1. TiAl2NbCo8 (P3m1): PBEsol mean atomic volume 11.7 Å3/atom
2. PbF2 (Fm-3m): PET-OMAD-S (machine-learned potential) mean atomic volume 17.1 Å3/atom; vs experiment: volume 17.46 Å³/atom (diffraction)